{"formula": "LaNiSn", "sg": "C2/m", "xc": "DFT (r2SCAN)", "magnetic moment [μB/atom]": 0.00}
{"formula": "arsenic trifluoride (AsF₃)", "sg": "P6₃, No. 173", "xc": "r²SCAN+D4", "density [g/cm³]": 3.21, "energy above competing phases [meV/atom]": 15}
{"formula": "NbBaO₂N", "sg": "Pmc2₁, No. 26", "xc": "r²SCAN+rVV10", "volume [Å³/atom]": 14.2}
{"formula": "Hg₂TeI₂", "sg": "Cc, No. 9", "xc": "hybrid DFT (HSE06)", "formation energy [eV/atom]": -0.37}
{"formula": "SnTh₂O₂", "sg": "I4/mmm, No. 139", "xc": "DFT (PBE)", "volume [Å³/atom]": 20.9}
{"formula": "ZrTeO₄", "sg": "P2/c, No. 13", "xc": "DFT (r2SCAN)", "magnetic moment [μB/atom]": 0.00}
{"formula": "CoFeCa₂B₂", "sg": "P4̄m2, No. 115", "xc": "r²SCAN+rVV10", "formation energy [eV/atom]": -0.20}
{"formula": "NbPbTl₃O₅", "sg": "Cm, No. 8", "xc": "r²SCAN+rVV10", "density [g/cm³]": 9.47, "energy above competing phases [meV/atom]": -5, "cohesive energy [eV/atom]": 4.77}
{"formula": "CuCaSr", "sg": "Fmmm, No. 69", "xc": "DFT (PBE)", "formation energy [eV/atom]": -0.02}
{"formula": "alpha-bismuth selenide", "experiment": "band gap = 0.27 eV (tetradymite, 298 K)", "xc": "rev-vdW-DF2", "theoretical least direct gap [eV]": 0.18}
{"formula": "sodium hydrosulfide (NaHS)", "sg": "P2₁/m, No. 11", "xc": "DFT (PBE)", "magnetic moment [μB/atom]": 0.00}
{"formula": "InTh", "sg": "P6̄2m, No. 189", "experiment": "InTh (Pbcm): volume = 29.22 Å³/atom (diffraction)", "xc": "DFT (r2SCAN)", "volume [Å³/atom]": 33.2}